HSE06 gives BiO2Sc (space group No. 166) a calculated band gap of 0.00 eV.
PBEsol+DMFT gives Ga3MnSr (space group No. 221) a largest screened d-shell local moment in the paramagnetic phase of 0.369 μB, a maximum equal-time d-shell moment of 2.085 μB and a ratio of the quasiparticle effective mass to the band mass of 1.236.
PET-MAD-S 1.6 (machine-learned potential) predicts that Ag2GeMgSe2Te2 (space group No. 1) has a G_H of 8.74 GPa, an aggregate Young's modulus Y (VRH) of 24.49 GPa, a Poisson's ratio (Hill) of 0.401, a longitudinal wave speed c_L in a polycrystal of 3.196 km/s, a polycrystalline shear wave velocity of 1.300 km/s and an elastic Debye temperature θ_D of 142.4 K.
PBEsol predicts that Co3FeNi3Pd (space group No. 99) has a lattice constant a of 2.500 angstrom, a lattice parameter c of 14.24 angstrom, a mass density of 9.614 g/cc and an avg. NN distance r_NN of 2.469 angstrom.
SOGGA predicts that C12F8N4S2 (space group No. 12) (remark: doubtful: it includes the strain energy of another functional's geometry) has a formation energy of -0.30 eV/atom.
PBEsol predicts that AlLaZn (space group No. 186) (+3.38% shear strain between [11-20] and [1-100]) has a strain energy E_s of 3.389 meV atom⁻¹ and a shear component of the stress tensor of 1.381 GPa.
PBEsol gives CuCPS (space group R3m) a formation energy of 0.58 eV/atom.
HSE06 gives ordered Rb0.5Li0.5HBrCl (space group No. 5) (+2.4% uniaxial strain along [010]) a volume per atom of 27.3 A^3/atom.
r²SCAN predicts that InMgNiPt (space group No. 216) has a mass density of 10.43 g/cc, an avg. NN distance r_NN of 2.729 angstrom, a lattice constant a of 6.301 angstrom and a mean bond length between the Pt site and its 8 nearest neighbours of 2.729 angstrom.
SevenNet-0+D3(BJ) (machine-learned potential) gives Ba2In2O5 (space group Ima2) a volume per atom of 17.4 A^3/atom. In the lab, Ba2In2O5 (Ima2) shows a volume of 16.97 Å³/atom (diffraction).
rVV10 gives C20H17ClN2O4 (space group No. 1) (at 4 GPa) (remark: doubtful) a hole conductivity effective mass (directional harmonic mean) of 2.388 m₀.
PBEsol gives NbO11PbTaV2 (space group No. 160) (+2% biaxial strain in the (0001) plane) a calculated band gap of 2.41 eV.
PET-OMat-S (machine-learned potential) gives GeInMn (space group No. 129) (remark: without LO-TO splitting) a top zone-centre optical mode of 228 cm-1.
HSE06 gives Co3Cu5Pt4 (space group No. 156) (+1.5% uniaxial strain along [11-20]) a calculated band gap of 0.00 eV.
r²SCAN predicts that LaNbO6Pb2 (space group No. 12) has a mean bond length between the Pb site and its 5 nearest neighbours of 2.582 angstrom.
PET-OMat-S (machine-learned potential) predicts that Nb2TiN3 (space group Immm) (+3% biaxial strain in the (100) plane) has a strain energy E_s of 26.96 meV atom⁻¹ and a mean biaxial stress (tension positive) of 12.75 GPa.
PBEsol gives CsI3In (space group No. 148) (+1.5% biaxial strain in the (0001) plane) a volume per atom of 44.1 A^3/atom.
Stillinger-Weber (force field) gives ordered Hg0.2Zn0.8S0.6Se0.4 (space group No. 119) a G_H of 24.00 GPa, an aggregate Young's modulus Y (VRH) of 64.88 GPa, a C11 of 104.9 GPa, a C12 of 51.35 GPa, a C13 of 60.60 GPa and a C33 of 101.9 GPa.
r2SCAN+D3(BJ) gives F4H2Hg (space group No. 12) a G_H of 12.99 GPa, an aggregate Young's modulus Y (VRH) of 34.16 GPa and a Poisson's ratio (Hill) of 0.315.
LDA (VWN) gives InNiY (space group No. 12) (remark: doubtful: it includes the strain energy of another functional's geometry) a ΔE (vs. P-62m phase) of 31.26 meV atom⁻¹.
r2SCAN+rVV10 gives MoO3-II (space group P21/m) (-3% uniaxial strain along [100]) a volume per atom of 12.1 A^3/atom. As measured, unstrained MoO3 (Pnma) has a volume of 12.69 Å³/atom (diffraction).
PET-OMat-S (machine-learned potential) predicts that Hg4Mg3Se2Te5 (space group No. 160) has a formation energy of -0.53 eV/atom.
BEEF-vdW predicts that BaO9Ta7 (space group No. 123) has a D(E) averaged from about 0.4 eV below to about 0.4 eV above E_F of 0.216 states/eV per atom.
PBEsol predicts that BiLu2N (space group No. 129) has a C44 of 20.97 GPa and a Poisson's ratio (Hill) of 0.361.
SG4 gives LaInSe3 (space group R3m) an average electron effective mass of 0.21 m₀.
HSE06+D3 predicts that C4H6O2 (space group No. 43) has a volume per atom of 9.1 A^3/atom.
DD-RSH-CAM gives F6LiRb2Sb (space group No. 225) a calculated band gap of 7.91 eV.
HSE06 predicts that MgIr2Ga2 (space group P4/mbm) has a calculated band gap of 0.00 eV.
DD-r2SCANH gives BaIn2O4 (space group No. 166) a calculated minimum direct band gap of 3.419 eV. When BaIn2O4 (monoclinic, P21/c) is measured, the band gap is 2.8 eV (powder, diffuse reflectance).
rSCAN predicts that CrPt3Se8 (space group No. 12) (remark: doubtful: it includes the strain energy of another functional's geometry) has a formation energy of -0.48 eV/atom.
PET-OMat-S (machine-learned potential) gives B2In2PSb3 (space group No. 115) a B_0 of 64 GPa.
r²SCAN gives H8SiSr2 (space group No. 12) a formation energy of -0.29 eV/atom.